First-principles data

We ran DFT (r2SCAN) on Br2 F2 Ga1 Na1 (Cmcm, no. 63) and found that its total magnetic moment per atom is 0.00 Bohr magnetons per atom.
We ran PBEsol, harmonic on Lu2 O6 Te1 (P42/mnm, no. 136) and found that its lowest Γ-point optical phonon frequency (PBEsol, negative if imaginary) is 59 cm⁻¹, its highest Γ-point phonon frequency without LO-TO splitting (PBEsol) is 735 cm⁻¹, its PBEsol-calculated frequency of the lowest-lying cell-doubling phonon (negative for an unstable mode) is 23 cm⁻¹, its most negative phonon frequency (PBEsol, 0 if no imaginary modes) is 0 cm⁻¹, its ω_max (PBEsol phonons) is 735 cm⁻¹ and its mean vibrational frequency calculated with the PBEsol functional is 346 cm⁻¹.
We ran DFT (r2SCAN) on CsLiAu2Te2 (Cccm) and found that its enthalpy of formation is -0.72 eV atom⁻¹.
We ran r2SCAN+U on Ag4 Fe3 O7 (R-3, no. 148) (remark: the magnetic order is undecided) and found that its total magnetic moment per atom is 0.07 Bohr magnetons per atom.
We ran DFT-LDA on In2 Pt1 Y1 (Cmcm, no. 63) (compare: elements) and found that its volume in the local-density approximation is 20.82 Å^3/atom and its LDA-calculated formation enthalpy ΔHf at 0 K is -0.831 eV atom⁻¹.
When natisite-type Li2TiSiO5 is calculated with G0W0@r2SCAN, the lowest direct Eg^QP (G0W0 from r2SCAN) is 6.77 eV and the ΔEg (direct minus fundamental, G0W0 from r²SCAN) is 0.35 eV.
When pyrochroite Mn(OH)2 (P-3m1) is calculated with r2SCAN+rVV10, the shear modulus is 32 GPa and the E-modulus is 81 GPa.
We ran HSE06+D3 on Br4 Pt1 (Fdd2, no. 43) and found that its total magnetic moment per atom is 0.00 Bohr magnetons per atom.
We ran hybrid DFT (HSE06) on HgHfF6 (P42/mcm) and found that its enthalpy of formation is -3.00 eV atom⁻¹.
We ran DFT (r2SCAN) on Mg1 Ru1 (Pm-3m, no. 221) and found that its atomization energy per atom is 3.75 eV atom⁻¹.
When Ca5 Sb2 Si1 (R-3m, no. 166) is calculated with hybrid DFT (HSE06), the calculated VBM–CBM gap is 1.43 eV.
We ran DFT (r2SCAN) on BaCuFeSe3 (C2/m) and found that its total magnetic moment per atom is 0.00 Bohr magnetons per atom.
We ran DFT (PBE) on 1T-MnO2 (compare: structure) and found that its volume per atom (PBE) is 13.15 Å^3/atom, its PBE formation energy is -1.633 eV atom⁻¹ and its max. atomic moment μ_max (PBE) is 2.52 Bohr magnetons. Experiment gives MnO2 (P42/mnm) a volume of 9.26 Å³/atom (diffraction). Experiment gives MnO2 (β, P42/mnm) a formation enthalpy of -520 kJ/mol, or -1.796 eV/atom (298.15 K).
When Fe1 K2 Na1 O2 (Ibam, no. 72) is calculated with DFT (r2SCAN), the total magnetic moment per atom is 0.00 Bohr magnetons per atom.
We ran DFT (r2SCAN) on Co1 La1 Ni4 (P6/mmm, no. 191) and found that its maximum local moment m_max is 1.72 Bohr magnetons, its Js is 0.40 T, its magnitude of the spin polarization at the Fermi level is 67 % and its energy of the lowest non-ferromagnetic order relative to the ferromagnetic state is 12 meV per magnetic atom.
We ran DFT (r2SCAN) on Mn2VO4 spinel (remark: the magnetic order is undecided) and found that its maximum local moment m_max is 4.08 Bohr magnetons, its Js is 0.90 T, its magnitude of the spin polarization at the Fermi level is 100 % and its energy of the lowest non-ferromagnetic order relative to the ferromagnetic state is -17 meV per magnetic atom.
When Be3 Br1 F5 (P1, no. 1) is calculated with DFT (r2SCAN), the enthalpy of formation is -3.08 eV atom⁻¹.
When Ca1 Cs1 Sb1 (P4/nmm, no. 129) is calculated with r2SCANh, the total magnetic moment per atom is 0.00 Bohr magnetons per atom.
We ran r2SCAN+U fit to orders, mean field on Ba2 Co1 Mo1 O6 (Fm-3m, no. 225) (transition: Néel) and found that its mean-field T_N from exchange constants fitted to magnetic orderings is 35 K.
We ran r2SCAN+rVV10 on Ag1 Bi1 Pb2 Se4 (Cmmm, no. 65) and found that its total magnetic moment per atom is 0.00 Bohr magnetons per atom.
We ran DFT (r2SCAN) on F3 Li1 Mn1 (P1, no. 1) and found that its atomic volume is 11.1 Å^3/atom.
We ran DFT (r2SCAN) on BaZn4Ge4 (I4/m) and found that its enthalpy of formation is -0.07 eV atom⁻¹.
We ran DFT (r2SCAN) on Al5 Fe2 Zn1 (Pnnm, no. 58) and found that its atomic volume is 15.5 Å^3/atom.
When Br1 Cl2 La1 Y1 (C2/m, no. 12) is calculated with DFT (r2SCAN), the enthalpy of formation is -2.05 eV atom⁻¹.
When Ba1 Cu2 S4 Sn1 (P3121, no. 152) is calculated with hybrid DFT (HSE06), the calculated minimum direct band gap is 1.79 eV and the theoretical density is 4.53 g cm⁻³. Experiment gives it a band gap of 1.96 eV (powder). Experiment gives Ba1 Cu2 S4 Sn1 (trigonal, P31) a density of 4.616 g/cm³ (X-ray density from lattice parameters).
When C1 N2 Tl2 (C2/m, no. 12) is calculated with rev-vdW-DF2, the theoretical density is 7.03 g cm⁻³ and the signed distance to the hull of all other phases (positive above) is 115 meV atom⁻¹.
When Ba2 Co1 O6 U1 (Fm-3m, no. 225) is calculated with r2SCAN+U, the theoretical density is 7.50 g cm⁻³ and the signed distance to the hull of all other phases (positive above) is -20 meV atom⁻¹.
We ran GW (G0W0@r2SCAN) on Al1 In1 Li2 S4 (I-4, no. 82) (start: r²SCAN) and found that its calculated VBM–CBM gap is 4.80 eV.
When C4 Fe1 Gd2 Mn1 (Pmm2, no. 25) is calculated with DFT (r2SCAN), the theoretical density is 7.67 g cm⁻³, the signed distance to the hull of all other phases (positive above) is 8 meV atom⁻¹, the atomization energy per atom is 6.08 eV atom⁻¹ and the electronic DOS g(EF) is 0.25 per eV per atom.
When Be1 C2 Li2 O6 (P1, no. 1) is calculated with DFT (r2SCAN), the theoretical density is 2.32 g cm⁻³ and the atomization energy per atom is 5.55 eV atom⁻¹.
When elpasolite Cs2KScCl6 (Fm-3m, no. 225) is calculated with evGW0 from r2SCAN, the Eg^dir (evGW₀) is 8.35 eV.
We ran r2SCAN+U on RbCo3O6 (C2/m) and found that its atomic volume is 13.7 Å^3/atom.